formula; symmetry; system; theory; remark; result; experimental value
triclinic CuNb3O8; P-1; -; HSE06 hybrid DFT; -; computed band gap 1.87 eV; CuNb3O8 (P21/c): band gap = 1.27 eV (powder, optical absorption edge)
Rb4Ag3O2; P321; wavelength: 633, thickness: 10; r2SCAN+rVV10; -; "a* -9; b* 55; chroma 56; fraction of incident solar radiation absorbed by a flat surface 46 %; light transmittance τ_v of a layer of thickness 10 nm under daylight illumination 91 %; spectral bandwidth of optical hyperbolicity 1.02 eV"; -
orthorhombic CaCuPt2O6; Cmmm; temperature: 300; Boltzmann equation in r2SCAN+U; -; "r2SCAN+U BTE mode-averaged phonon linewidth normalized by frequency at 300 K 0.70 %; relative contribution of phonon coherences to the lattice thermal conductivity at 300 K (BTE, r2SCAN+U) 0.00 %"; -
monoclinic Na2Zn2SiS5; P21; -; r2SCAN meta-GGA; without LO-TO splitting; highest optical phonon frequency at Γ 546 cm-1; -